crystal; symmetry; theory; remark; result; observed
ordered In1.75Ga0.25O3; C2/c; HSE; -; "theoretical minimum direct energy gap 2.69 eV; theoretical SOC-corrected band gap 2.66 eV"; -
PaFr2F6; P-3m1; HSE; -; theoretical minimum direct energy gap 3.09 eV; -
Fe2PbKBr8; C2/m; HSE; -; "theoretical minimum direct energy gap 0.17 eV; theoretical SOC-corrected band gap 0.15 eV"; -
IrNaCl4; C2/m; HSE; -; "theoretical minimum direct energy gap 3.35 eV; theoretical SOC-corrected band gap 2.97 eV; theoretical SOC-corrected minimum direct gap 3.27 eV"; -
FeSb3(PO4)6; R3; r2SCAN+U; -; "theoretical minimum direct energy gap 3.55 eV; theoretical SOC-corrected band gap 3.39 eV"; -
RbTl5Cl6; C2/m; r2SCAN+rVV10; -; "theoretical minimum direct energy gap 3.05 eV; theoretical SOC-corrected band gap 2.80 eV"; -
YBaBSe4; P2_1/m; r2SCAN+rVV10; -; theoretical minimum direct energy gap 1.98 eV; -
InMgTlCl6; P-31c; HSE; -; "theoretical minimum direct energy gap 4.41 eV; theoretical SOC-corrected band gap 4.19 eV; theoretical SOC-corrected minimum direct gap 4.36 eV"; -
TlFr4Cl5; I4; HSE; -; "theoretical minimum direct energy gap 5.15 eV; theoretical SOC-corrected band gap 4.81 eV; theoretical SOC-corrected minimum direct gap 4.84 eV"; -
K2ReH9 (potassium nonahydridorhenate(VII)); P-62m; GW (G0W0 from r2SCAN); -; "theoretical minimum direct energy gap 8.04 eV; QP renormalization factor Z_VBM 0.80; renormalisation factor Z at the conduction-band minimum 0.84; theoretical SOC-corrected band gap 7.81 eV; theoretical SOC-corrected minimum direct gap 7.93 eV"; -
CrP4O12; P2_1; r2SCAN+U; -; theoretical minimum direct energy gap 0.78 eV; -
Na2NdHoO4; I-4m2; HSE; 4f levels left out; theoretical minimum direct energy gap 5.37 eV; -
VBiTlBr6; P-31c; HSE; -; "theoretical minimum direct energy gap 3.04 eV; theoretical SOC-corrected band gap 2.05 eV"; -
UY2Na3Te6; C2/m; HSE; -; theoretical minimum direct energy gap 1.35 eV; -
CdLaB5O10; P2_1/c; HSE; -; "theoretical minimum direct energy gap 6.52 eV; theoretical SOC-corrected band gap 6.47 eV"; -
baddeleyite-type titania; P2_1/c; GW (G0W0 from r2SCAN); -; "theoretical minimum direct energy gap 3.88 eV; QP renormalization factor Z_VBM 0.74; renormalisation factor Z at the conduction-band minimum 0.74"; TiO2 (anatase, I41/amd): smallest direct gap = 3.98 eV (experiment quoted from earlier work)
V3O5F3; Cc; HSE; -; theoretical minimum direct energy gap 2.21 eV; -
ordered Mg2Sn0.5Si0.5; P4/mmm; HSE; -; "theoretical minimum direct energy gap 0.40 eV; theoretical SOC-corrected band gap 0.16 eV; theoretical SOC-corrected minimum direct gap 0.29 eV"; -
CsWCl6; R-3; HSE; -; theoretical minimum direct energy gap 1.48 eV; -
MgCoSn2V3P6O24; P1; HSE; -; "theoretical minimum direct energy gap 1.74 eV; theoretical SOC-corrected band gap 1.74 eV"; -
Cr2TiSe4; C2/m; HSE; -; theoretical minimum direct energy gap 0.28 eV; -
NiAu2(NH3)2(CN)4; C2/c; HSE; -; "theoretical minimum direct energy gap 2.20 eV; theoretical SOC-corrected band gap 2.06 eV"; -
FeThBr6; C2/c; HSE; -; "theoretical minimum direct energy gap 3.68 eV; theoretical SOC-corrected band gap 3.64 eV"; -
InNaP2S6; Fdd2; r2SCAN+rVV10; -; theoretical minimum direct energy gap 2.77 eV; -